First-principles data

MgZn2S3 (P3m1), neutral point defect Va_{S} (next to 4 Zn), 24 atoms/cell by HSEsol => calculated largest spacing between adjacent energy levels near the Fermi level 2.244 eV, calculated HOMO-LUMO energy gap ΔE_HL 2.244 eV
CaZrCo4Si4 (C2/m) by r2SCAN (remark: doubtful: it includes the strain energy of another functional's geometry) => E_form -0.64 eV atom⁻¹
lanthanum monoxide (Fm-3m) by PBE+D3 => calculated band gap E_g 0.00 eV; vs measured: band gap 0 eV (NaCl type, metallic, no gap)
ordered Mg0.5Zn0.5O (R-3m), (11-20) facet, 6.1 Å thick by PBEsol (remark: doubtful: it includes the strain energy of another functional's geometry) => specific surface energy 2.11 J/m^2
AuAlO2 (R-3m), (11-20) facet, 7.2 Å thick by PBEsol => E_vac − E_CBM 3.93 eV
t-zirconia, (100) facet, 10.9 Å thick by r²SCAN+rVV10 (remark: doubtful: it includes the strain energy of another functional's geometry) => specific surface energy 1.48 J/m^2; vs measured: ZrO2 (tetragonal, P42/nmc): mean surface energy 0.9 J/m² (nanostructure, surface enthalpy, nanocrystalline samples, area from XRD crystallite size, oxide melt solution calorimetry)
tellurium trioxide (Pnma), (100) facet, 13.2 Å thick by RPBE+D3 (remark: doubtful: it includes the strain energy of another functional's geometry) => specific surface energy 1.26 J/m^2
Na2MnCoAs2 (P-4m2) by PBEsol => D(E) averaged from about 0.4 eV below to about 0.4 eV above E_F 0.577 states/eV per atom, spin polarization near E_F 0.93 %
SnSi2 (Imma), (100) facet, d_slab = 6.1 Å, hydrogen termination by PET-MAD-S 1.6 (machine-learned potential) => surface energy referenced to the bulk and molecular H2 0.272 J/m^2
r-boron nitride (R3m) by r²SCAN+rVV10 => calculated band gap E_g 4.61 eV; vs measured: optical gap 5.95 eV (3-layer polytype, 8 K, micro-photoluminescence)
ordered Mg0.25Zn0.75O (P3m1), point defect Sn_{Zn} (site 1 of 6), doped with 16.7% tin by PBEsol => a 3.272 Å, c-axis lattice parameter 21.61 Å, mean distance between the dopant and its 4 nearest neighbours 2.310 Å, volume change per atom 5.556 %
B2 MgY (Pm-3m), (110) surface, 16.1 Å film by LDA => specific surface energy 1.10 J/m^2
ordered Zr0.5Ti0.5O2 (Pmn2_1), (100) facet, 7.8 Å thick by PBEsol => specific surface energy 0.48 J/m^2
MgHfO3 (R3c) by SevenNet-l3i5 (machine-learned potential) => mean atomic volume 11.6 Å³/atom
CsCl-type CoTi, (110) facet, 4.2 Å thick by PBE => specific surface energy 1.80 J/m^2
MnFeGaBi (Pmn2_1), (100) facet, 4.1 Å thick by PBEsol => D(E) averaged from about 0.2 eV below to about 0.2 eV above E_F 1.010 states/eV per atom, spin polarization near E_F -5.92 %, highest spin moment of any atom 3.443 μB
GaAl4As5 (Imm2), (100) surface, 4.0 Å film by r2SCAN (remark: doubtful: it includes the strain energy of another functional's geometry) => specific surface energy 0.67 J/m^2
Cu2Zn (I4/mmm) by PBE => D(E) averaged from about 0.2 eV below to about 0.2 eV above E_F 0.297 states/eV per atom
ordered Mg0.25Cd0.25Zn0.5Se0.25Te0.75 (Pm) by WC => E_form -0.49 eV atom⁻¹
ordered Hg0.25Mg0.75S0.5Se0.5 (P3m1) by LDA (remark: doubtful: it includes the strain energy of another functional's geometry) => E_form -1.07 eV atom⁻¹
copper germanide (P-6m2), point defect Al_{Ge}, 1/9 substitution by PBEsol => D(E) averaged from about 0.4 eV below to about 0.4 eV above E_F 0.330 states/eV per atom
AuIn (P4/mmm), (110) facet, 15.6 Å thick by WC (remark: doubtful: it includes the strain energy of another functional's geometry) => specific surface energy 0.48 J/m^2
CuInHfO4 (Imma) by LDA (remark: doubtful: a reported test of magnetic order or of stability may not show what is said of it) => mean atomic volume 11.7 Å³/atom
Ba2CuO2Cl (R-3m) by PBEsol => a 4.232 Å, c-axis lattice parameter 28.12 Å; vs measured: a = 4.264, c = 28.57 Å (X-ray diffraction)